Simulation summary

[HSE06] kesterite copper zinc germanium sulfide [I-4, tetragonal], single point on the r2SCAN geometry: calculated band-gap energy = 1.9 eV; vs measured: optical gap 1.85 eV (kesterite, powder, 298 K, direct-transition Tauc plot, synthesized with 5% sulfur excess, diffuse reflectance)
[rVV10] C14 LaOs2: heat of formation = -0.1 eV/atom
[r²SCAN+D4] monoclinic Cs2Hg3I8 [Cm, monoclinic]: volume per atom = 46 Å³/atom; vs measured: volume 45.23 Å³/atom (294 K, diffraction)
[revPBE] C14 GdRu2: lattice constant a = 5.306 angstrom, unit cell dimension c = 9.034 angstrom; vs measured: a = 5.271, c = 8.904 Å (MgZn2 type)
[optB86b-vdW] monoclinic KCu3S2 [C2/m, monoclinic]: lattice constant a = 14.510 angstrom, unit-cell parameter b = 3.874 angstrom, unit cell dimension c = 8.179 angstrom, ∠(a, c) = 113.29 degrees; vs measured: a = 14.773, b = 3.946, c = 8.182 Å (single crystal, X-ray diffraction, on the paper's own axes)
[r2SCAN] tetragonal HfAu [P4/nmm, tetragonal]: heat of formation = -0.6 eV/atom
[revPBE+D3] WCl4 [C2/m]: calculated band-gap energy = 0.2 eV
[vdW-DF2] Cs2Sb [Pnma]: lattice constant a = 16.939 angstrom, unit-cell parameter b = 6.588 angstrom, unit cell dimension c = 11.575 angstrom; vs measured: a = 15.985, b = 6.319, c = 10.995 Å (diffraction, on the paper's own axes)
[rev-vdW-DF2] α-titanium silicon carbide: heat of formation = -0.9 eV/atom
[revPBE] CaC2-type lutetium dicarbide: volume per atom = 13 Å³/atom
[PBE] orthorhombic Pb3Bi2S6 [Cmcm, orthorhombic]: heat of formation = -0.5 eV/atom
[BLYP] zinc-blende ZnS [F-43m, cubic]: TO phonon wavenumber at the Brillouin zone centre = 241 1/cm; vs measured: zone-centre TO phonon 271 cm⁻¹ (zincblende, 300 K)
[r²SCAN0] quartz-type gallium arsenate: lattice constant a = 5.007 angstrom, unit cell dimension c = 11.376 angstrom; vs measured: a = 4.997, c = 11.386 Å (experimental value quoted from Cambon et al.)
[MACE-MPA-0 (a learned potential that was trained on PBE), at its own relaxed structure and not DFT's] hexagonal NbCo3 [P6_3mc, hexagonal]: heat of formation = -0.1 eV/atom; vs measured: NbCo3 (phase not stated): formation enthalpy -14.1 kcal/mol (298 K)
[revPBE] cubic potassium fluoride [Fm-3m, cubic]: highest Γ-point phonon frequency including LO-TO splitting = 284 1/cm, longitudinal-optical (LO) phonon frequency at the Brillouin zone center = 284 1/cm; vs measured: zone-centre LO phonon 326 cm⁻¹ (cubic)
[BEEF-vdW] layered perovskite lanthanum dititanate [P2_1, monoclinic]: lattice constant a = 7.806 angstrom, unit-cell parameter b = 5.660 angstrom, unit cell dimension c = 13.278 angstrom, ∠(a, c) = 98.50 degrees; vs measured: a = 7.809, b = 5.546, c = 13.014 Å (powder diffraction, on the paper's own axes)
[HSEsol] rock-salt lanthanum antimonide [Fm-3m, cubic]: volume per atom = 34 Å³/atom; vs measured: volume 34.35 Å³/atom (diffraction)
[MS2] perovskite potassium copper fluoride [I4/mcm, tetragonal]: spin moment at the Cu site = 0.74 μ_B; vs measured: ordered moment 0.54 μB (tetragonal polytype, I4/mcm, for Cu)
[revPBE+D3] GdMnO3 [Pnma]: spin moment at the Gd site = 6.77 μ_B, spin moment at the Mn site = 3.25 μ_B
[revPBE+D3] corundum-type rhodium(III) oxide: heat of formation = -0.5 eV/atom; vs measured: Rh2O3 (phase not stated): formation enthalpy -91.5 kcal/mol (298 K)
[r2SCAN] beta-silver iodide [P6_3mc, hexagonal]: lattice constant a = 4.661 angstrom, unit cell dimension c = 7.609 angstrom; vs measured: a = 4.59, c = 7.53 Å (wurtzite, X-ray diffraction)
[HSE06+D3] pyrite-type rhodium diselenide: volume per atom = 17 Å³/atom; vs measured: volume 17.84 Å³/atom (diffraction)
[r²SCAN0] CsCl-type TlI [Pm-3m]: heat of formation = -0.8 eV/atom; vs measured: TlI (Cmcm): formation enthalpy -123.8 kJ/mol (298 K)
[PBE+D3] monoclinic thallium(I) telluride [C2/c, monoclinic]: lattice constant a = 15.774 angstrom, unit-cell parameter b = 8.980 angstrom, unit cell dimension c = 31.248 angstrom, ∠(a, c) = 100.56 degrees